Calculated properties

According to rev-vdW-DF2, Sn2WMoSe8 (space group P3m1, no. 156) (+6.75% shear, axes [0001] and [1-100]) has a nearest-neighbor distance averaged over all atoms of 2.635 angstrom, a shortest Se nearest-neighbour distance of 2.590 angstrom and a longest Se bond length in the first coordination shell of 2.814 angstrom.
According to SevenNet-l3i5 (machine-learned potential), NaAu3ZrTe4 (space group P-42m) has an atomic volume of 31.6 Å³ per atom.
According to PET-OMat-S (machine-learned potential), SmAuO3 (space group Pm-3m, no. 221) has a Voigt–Reuss–Hill shear modulus of 17.08 GPa, a Young's modulus E in the Hill approximation of 49.28 GPa, an elastic modulus C11 of 251.2 GPa, an elastic modulus C12 of 90.60 GPa, an elastic modulus C44 of 0.90 GPa and a Poisson's ratio (Hill) of 0.443.
At the WC level, Pb2Mg2SSe3 (space group P4mm) (at 6 GPa) shows an average electron effective mass of 0.24 m_0.
According to DFT-LDA, FeIr4Zn2Sn (space group P4/mmm) has an atomic volume of 13.8 Å³ per atom.
According to HSEsol, VGeO4 (space group Pmmn, no. 59) has a largest single-site spin moment (m_max) of 1.017 Bohr magnetons.
At the r2SCAN+D3(BJ) level, SiSSe (space group Pmm2) shows a theoretical smallest valence-to-conduction band gap at the same k-point of 1.127 eV.
At the r2SCAN meta-GGA level, Zr5VC6 (space group C2/m) shows a ρ of 6.468 g/cm³, a nearest-neighbor distance averaged over all atoms of 2.269 angstrom, a cell parameter a of 5.668 angstrom, a unit-cell parameter c of 5.668 angstrom, a conventional unit cell angle β of 109.5 degrees and an average of the 6 shortest interatomic distances from the Zr site of 2.330 angstrom.
According to r2SCAN meta-GGA, VCoGe2 (space group P4/nmm, no. 129) (biaxially strained by +1% in the (001) plane) has an atomic volume of 13.6 Å³ per atom.
At the DD-RSH-CAM level, LuOF (space group R-3m) shows a theoretical band-gap energy of 8.76 eV.
At the HISS+SOC level, TaNb7 (space group I4/mmm) shows an average DOS within approximately ±0.2 eV of the Fermi level of 1.152 states/eV per atom.
At the GFN1-xTB (tight binding) level, 36H-SiC (space group P3m1) shows an atomic volume of 11.3 Å³ per atom. In experiments on SiC (P3m1), the volume is 10.33 Å³/atom (diffraction).